{"compound": "cubic BaTiO₃", "method": "PBEsol", "average high-frequency dielectric constant": 6.766, "zero-frequency electronic refractive index (directional average)": 2.601, "double refraction (ne − no)": 0.000, "observed": "refractive index = 2.4 (cubic perovskite, single crystal, paraelectric phase); BaTiO3 (P4mm): electronic permittivity = 5.4, size of the birefringence = 0.07 (single crystal)"}
{"compound": "Ba₂SrSb₂", "space_group": "P-3m1", "method": "EV93", "remark": "doubtful", "average high-frequency dielectric constant": 9.316, "zero-frequency electronic refractive index (directional average)": 3.052}
{"compound": "BaAlGeH", "space_group": "P3m1", "system": "+0.5% uniaxial strain along [0001]", "method": "PBEsol", "remark": "doubtful", "average high-frequency dielectric constant": 15.28, "zero-frequency electronic refractive index (directional average)": 3.908}
{"compound": "NaNCO", "space_group": "R3m", "system": "(0001)-plane biaxial strain: +2.4%", "method": "LDA", "average high-frequency dielectric constant": 2.200, "zero-frequency electronic refractive index (directional average)": 1.483, "double refraction (ne − no)": 0.265, "observed": "unstrained NaNCO (R3m): refractive index = 1.39 (powder, at 589 nm, in the basal plane, grain immersion)"}
{"compound": "CsLaOTe", "space_group": "R3m", "method": "PBEsol", "remark": "doubtful", "average high-frequency dielectric constant": 6.640, "zero-frequency electronic refractive index (directional average)": 2.577}
{"compound": "Na₄SO₅", "space_group": "I4", "method": "EV93", "average high-frequency dielectric constant": 2.526, "zero-frequency electronic refractive index (directional average)": 1.589, "double refraction (ne − no)": -0.097}
{"compound": "TaNbN₂", "space_group": "Imm2", "system": "(001)-plane biaxial strain: -2%", "method": "PBEsol", "remark": "doubtful", "average high-frequency dielectric constant": 21.80, "zero-frequency electronic refractive index (directional average)": 4.669}
{"compound": "CuBiO2", "space_group": "P21/m", "system": "-2.25% biaxial strain in the (001) plane", "method": "PBEsol", "remark": "doubtful", "average high-frequency dielectric constant": 7.457, "zero-frequency electronic refractive index (directional average)": 2.731}
{"compound": "NaTaF₆", "space_group": "P4₂/mcm", "method": "r2SCAN", "average high-frequency dielectric constant": 2.107, "zero-frequency electronic refractive index (directional average)": 1.452, "double refraction (ne − no)": 0.006}
{"compound": "Ba2AuN", "space_group": "R3m", "method": "PBEsol", "remark": "doubtful", "average high-frequency dielectric constant": 12.21, "zero-frequency electronic refractive index (directional average)": 3.494}
{"compound": "Au₂SiSe₃", "space_group": "Cmc2₁", "method": "EV93", "average high-frequency dielectric constant": 6.415, "zero-frequency electronic refractive index (directional average)": 2.533}
{"compound": "Ti₃Pt₂NiSi₃", "space_group": "P3m1", "method": "AK13", "average high-frequency dielectric constant": 18.77, "zero-frequency electronic refractive index (directional average)": 4.332}
{"compound": "CsRbBa₂P₂", "space_group": "P-4m2", "method": "PBEsol", "remark": "doubtful", "average high-frequency dielectric constant": 7.188, "zero-frequency electronic refractive index (directional average)": 2.681}
{"compound": "BaMoS₄", "space_group": "I4₁/a", "method": "PBEsol", "remark": "doubtful", "average high-frequency dielectric constant": 7.064, "zero-frequency electronic refractive index (directional average)": 2.658}
{"compound": "CsKHgPb", "space_group": "Ama2", "method": "PBEsol", "remark": "doubtful", "average high-frequency dielectric constant": 16.54, "zero-frequency electronic refractive index (directional average)": 4.067}
{"compound": "ZnSiO₃", "space_group": "Ibam", "method": "r2SCAN", "remark": "doubtful: a label or description may not fit the structure that was computed", "average high-frequency dielectric constant": 2.566}